{"compound": "tetragonal Pb4S3Se", "space_group": "P4/mmm", "method": "r2SCAN0", "calculated lowest direct band-gap energy E_dir [eV]": 1.539}
{"compound": "alpha-V2O5", "space_group": "Pmmn", "method": "HSE", "calculated lowest direct band-gap energy E_dir [eV]": 3.746, "measured": "smallest direct gap 2.3 eV (powder, diffuse reflectance)"}
{"compound": "orthorhombic InAl3P3Sb", "space_group": "Pmm2", "method": "HSE", "calculated lowest direct band-gap energy E_dir [eV]": 1.577}
{"compound": "trigonal Al2NP", "space_group": "P3m1", "system": "-1% (0001) biaxial strain", "method": "r2SCANh", "calculated lowest direct band-gap energy E_dir [eV]": 0.611}
{"compound": "orthorhombic CaMgO2", "space_group": "Pmmn", "system": "+2.4% (001) biaxial strain", "method": "DD-RSH-CAM", "calculated lowest direct band-gap energy E_dir [eV]": 7.217}
{"compound": "tetragonal InGa2N3", "space_group": "I-4m2", "system": "uniaxially strained by +3% along [001]", "method": "SCAN+rVV10", "calculated lowest direct band-gap energy E_dir [eV]": 0.854}
{"compound": "hexagonal ZnMoN2", "space_group": "P6_3mc", "system": "+1% (10-10) biaxial strain", "method": "HSE", "remark": "doubtful", "calculated lowest direct band-gap energy E_dir [eV]": 1.922}
{"compound": "CsInTe2", "space_group": "I-4m2", "method": "HSE", "calculated lowest direct band-gap energy E_dir [eV]": 1.497}
{"compound": "trigonal Sr3OSe2", "space_group": "P-3m1", "method": "GGA-PBEsol", "calculated lowest direct band-gap energy E_dir [eV]": 2.366}
{"compound": "monoclinic Ga2AlInAs3Sb", "space_group": "Cm", "system": "+2% (100) biaxial strain", "method": "GW (G0W0 from HSE06)", "calculated lowest direct band-gap energy E_dir [eV]": 0.861}
{"compound": "monoclinic In2Al3As4Sb", "space_group": "Cm", "method": "r²SCAN", "calculated lowest direct band-gap energy E_dir [eV]": 1.183}
{"compound": "tetragonal LuSc3S4F4", "space_group": "I4mm", "system": "(110) biaxial strain, ε∥ = +2.25%, ε⊥ = 0", "method": "HSE", "calculated lowest direct band-gap energy E_dir [eV]": 1.748, "strain energy per atom [meV/atom]": 11.23, "direction-averaged in-plane stress σip (positive for tension) [GPa]": 5.207}
{"compound": "Cd3Mg2SeTe4", "space_group": "I-4m2", "method": "HSE", "calculated lowest direct band-gap energy E_dir [eV]": 1.910}
{"compound": "tetragonal Li2MgZnSb2", "space_group": "P-4m2", "method": "DSH", "calculated lowest direct band-gap energy E_dir [eV]": 1.520}
{"compound": "rhombohedral Na7NbO6", "space_group": "R3", "method": "DFT-LDA", "calculated lowest direct band-gap energy E_dir [eV]": 2.868}
{"compound": "tetragonal ScAl5N6", "space_group": "P-4m2", "method": "DD-RSH-CAM", "calculated lowest direct band-gap energy E_dir [eV]": 4.750}
{"compound": "rutile SnO2", "space_group": "P4_2/mnm", "method": "SCAN", "calculated lowest direct band-gap energy E_dir [eV]": 1.660, "measured": "band gap 3.5 eV (n-type electrode)"}
{"compound": "orthorhombic Ga3AlPAs3", "space_group": "Pmm2", "system": "uniaxially strained by -1.5% along [010]", "method": "HSE", "calculated lowest direct band-gap energy E_dir [eV]": 1.904}
{"compound": "NBrCl", "space_group": "P-1", "method": "HSE06+D3", "calculated lowest direct band-gap energy E_dir [eV]": 3.310}
{"compound": "trigonal MgO", "space_group": "P3m1", "method": "DD-r2SCANH", "calculated lowest direct band-gap energy E_dir [eV]": 7.255, "measured": "MgO (rock-salt, Fm-3m): band gap 7.8 eV (approximate)"}
{"compound": "tetragonal MgZn2O3", "space_group": "I4/mmm", "method": "GW (G0W0 from r2SCAN)", "calculated lowest direct band-gap energy E_dir [eV]": 4.631, "measured": "MgZn2O3 (alloy, P63mc): band gap 3.99 eV (film, optical transmission)"}
{"compound": "SrCaBiI", "space_group": "R3m", "method": "WC", "calculated lowest direct band-gap energy E_dir [eV]": 0.981}
{"compound": "R-Nb2O5", "method": "evGW@r2SCAN", "calculated lowest direct band-gap energy E_dir [eV]": 5.197, "measured": "Nb2O5 (orthorhombic, Pbam): band gap 3.5 eV"}
{"compound": "Cs2SrCdBi2", "space_group": "P-4m2", "method": "TASK", "calculated lowest direct band-gap energy E_dir [eV]": 1.309}